DFT results

orthorhombic Ga2InP2Sb [#44], uniaxially strained by -0.75% along [010]; DFT-PBEsol; volume: 24.3 Å³ per atom
tetragonal Ba5Bi2OTe [#123]; MACE-MPA-0 (machine-learned potential); volume: 40.4 Å³ per atom
monoclinic Cs2Ga2SeTe3 [#5]; SevenNet-l3i5 (machine-learned potential); volume: 39.9 Å³ per atom
rhombohedral strontium selenide [#160]; AM05; volume: 30.4 Å³ per atom; vs expt.: SrSe (Fm-3m): volume 30.23 Å³/atom (diffraction)
rock-salt CdS [Fm-3m], -0.5% biaxial strain in the (110) plane; DFT (LDA); volume: 19.4 Å³ per atom; vs expt.: unstrained CdS (F-43m): volume 24.81 Å³/atom (diffraction)
delafossite CuAlO2 [R-3m], -0.8% uniaxial strain along [11-20]; DFT-PBEsol; volume: 9.9 Å³ per atom; vs expt.: unstrained CuAlO2 (R-3m): volume 10.04 Å³/atom (diffraction)
LuNi3Cu2 [P6/mmm]; MACE-MPA-0 (machine-learned potential); volume: 13.8 Å³ per atom
rhombohedral gallium(III) sulfide [#167]; DFT-r2SCAN; volume: 18.2 Å³ per atom; vs expt.: Ga2S3 (Cc): volume 21.34 Å³/atom (294 K, diffraction)
tetragonal CuGaHg2Se4 [#121]; rSCAN; volume: 25.6 Å³ per atom
tetragonal AuMgY2 [#123]; DFT-PBEsol; volume: 24.1 Å³ per atom
cubic boron arsenide; DFT (LDA); volume: 13.3 Å³ per atom; vs expt.: volume 13.63 Å³/atom (diffraction)
triclinic Al4Cl4SSe3 [#1]; HSE06+D3; volume: 27.1 Å³ per atom